HoAu3Al7 (R-3c): calculated and measured properties

Volume: calculated: PBEsol 17.59 Å³/atom; r2SCAN+rVV10 17.6 Å³/atom; r2SCAN 17.75 Å³/atom | measured: 17.58 Å³/atom (diffraction)